Calculations on MgCr4S8 [R3m] (uniaxial strain ε = +4.5% along [11-20]) with SevenNet-l3i5 (machine-learned potential) (remark: doubtful) yield an energy relative to the unstrained cell of 7.976 meV/atom and a uniaxial stress, positive in tension of 3.072 GPa. Experiment gives unstrained LaCuOSe (P4/nmm) a volume of 18.19 Å³/atom (diffraction). Calculations on LaCuOSe (lanthanum copper oxyselenide) [P4/nmm] (-1.5% biaxial strain parallel to (110)) with GGA-PBEsol yield a volume of 17.1 Å³/atom. With DFT-LDA, we obtain for L12 La3In a density of states within about 0.2 eV of the Fermi level of 1.320 states/eV per atom. Calculations on WFe2B3 [C2/m] with SevenNet-l3i5 (machine-learned potential) (remark: without LO-TO splitting) yield a highest zone-center phonon of 723 cm-1. Experiment gives unstrained PbSe (Fm-3m) a zone-centre TO phonon of 5.4 meV (far-infrared reflection). With revTPSS, we obtain for B1 lead monoselenide (-2% biaxial strain parallel to (001)) (remark: without LO-TO splitting) a highest zone-center phonon of 82 cm-1. Calculations on Cd3ZnSe2Te2 [P3m1] with SevenNet-l3i5+D3(BJ) (machine-learned potential) yield a formation energy of -0.45 eV/atom. With PBE+D3(BJ), we obtain for VPtSe4 [P-3m1] a volume of 20.0 Å³/atom. Calculations on HfTi3AlN3 [P-3m1] (uniaxial strain ε = -1% along [0001]) with CHGNet 0.3.0 (machine-learned potential) yield an energy relative to the unstrained cell of 0.447 meV/atom and a uniaxial stress, positive in tension of -0.985 GPa. With DFT-LDA, we obtain for Ga2InAlP4 [P3m1] (P3m1 order with 30% unlike pairs) (remark: doubtful: it includes the strain energy of another functional's geometry) an energy relative to the P3m1 order with 40% unlike pairs of -1.412 meV/atom. Calculations on AgInPBr [P2/m] with PET-OMAD-S (machine-learned potential) yield a lowest optical phonon at the zone centre (negative if imaginary) of 15.89 cm⁻¹. With GGA-PBEsol, we obtain for a sheet of CdTeMoO6 (-1.5% uniaxial strain in its plane, at right angles to a shortest lattice vector) a calculated band gap of 3.17 eV. With DFT-LDA, we obtain for Mo2CoNi [Pmmm] a density of states within about 0.2 eV of the Fermi level of 0.847 states/eV per atom and a mean Fermi velocity of 3.484 10⁵ m/s. Calculations on Mo4STe7 [Pm] (+1.2% shear strain between [100] and [001]) with PBE0@PBE yield a calculated band gap of 1.61 eV. With PET-MAD-S 1.6+D3(BJ) (machine-learned potential), we obtain for alpha-aluminium orthophosphate (-2% biaxial strain parallel to (0001)) an energy relative to the unstrained cell of 2.423 meV/atom and a mean in-plane stress, positive in tension of -1.588 GPa. Calculations on InGaPSb [P3m1] (-2.4% biaxial strain parallel to (0001)) with PET-OMat-S (machine-learned potential) (remark: without LO-TO splitting) yield a highest zone-center phonon of 319 cm-1. Calculations on Sc2GaAlO6 [P-6m2] (-3% biaxial strain parallel to (0001)) with r2SCAN meta-GGA yield a hole mass (harmonic mean over directions) of 1.285 m_e. With MACE-MPA-0 (machine-learned potential), we obtain for KScHf2O6 [C2/m] a volume of 16.2 Å³/atom. Calculations on MgZnSn2O6 [R3] (+2% biaxial strain parallel to (0001)) with GGA-PBE yield an energy relative to the unstrained cell of 9.238 meV/atom and a mean in-plane stress, positive in tension of 6.409 GPa. With GGA-PBEsol, we obtain for LiInTe2 (lithium indium ditelluride) [P3m1] (remark: doubtful) an elastic constant C44 of 6.30 GPa, a Poisson's ratio (Hill average) of 0.344, a longitudinal speed of sound in a polycrystal of 2.701 km/s, a transverse speed of sound in a polycrystal of 1.316 km/s and an elastic Debye temperature of 138.7 K. As measured, unstrained YAsO4 (I41/amd) has a volume of 12.40 Å³/atom (diffraction). With PET-MAD-S 1.6+D3(BJ) (machine-learned potential), we obtain for chernovite-(Y) (yttrium orthoarsenate) (uniaxial strain ε = +0.8% along [100]) a volume of 13.1 Å³/atom. Calculations on Ag2GaAlTe4 [I-4] with PET-MAD-S 1.6 (machine-learned potential) yield a formation energy of -0.40 eV/atom. With r2SCAN meta-GGA, we obtain for ZnCr2O2Se2 [Cm] (ferromagnetic) a magnetic moment of 0.86 μB/atom. With GGA-PBE, we obtain for Cr3Ni9Al4 [P4/mmm] a magnetic moment of 0.68 μB/atom. Calculations on Hg2ZnTe3 [C2] with HSE06@PBE yield a calculated smallest direct gap of 1.373 eV. In experiments on BaO (Fm-3m), the band gap is 4.2 eV (single crystal). Calculations on BaO (baria) [P4/nmm] with HSE06@PBE yield a calculated band gap of 5.07 eV. With GGA-PBE, we obtain for an atomically thin sheet of HfSn2S4Se2 (+1.2% in-plane biaxial strain) a mean distance to the nearest neighbour of 2.612 Å, a height between the outermost atoms of 3.164 Å, a shortest distance from Se to its first shell of neighbours of 2.702 Å and a longest distance from Se to its first shell of neighbours of 2.781 Å. Calculations on FeNiO2 [P3m1] with revPBE yield a density of states within about 0.4 eV of the Fermi level of 0.697 states/eV per atom, a spin polarisation near the Fermi level of -78.62 % and a largest spin moment on one atom of 3.639 μB. With optB88-vdW, we obtain for ScSbSe2Te [R3m] a volume of 28.4 Å³/atom. Calculations on LiBiO2 [P-6m2] with PBE+rVV10L yield a hole mass (harmonic mean over directions) of 0.240 m_e. Calculations on NaCuS [P4/nmm] (+1% biaxial strain parallel to (001)) with r2SCAN meta-GGA yield a volume of 16.9 Å³/atom. With GGA-PBEsol, we obtain for PtNiCu3 [R3m] (+3% biaxial strain parallel to (0001)) a lattice constant a of 2.688 Å, a lattice constant c of 30.15 Å, a density of 11.74 g/cm³, a mean distance to the nearest neighbour of 2.502 Å, a shortest distance from Pt to its first shell of neighbours of 2.611 Å and a longest distance from Pt to its first shell of neighbours of 2.688 Å. Calculations on PbFI [P4/nmm] with SCAN (remark: doubtful) yield a hole mass (harmonic mean over directions) of 0.822 m_e.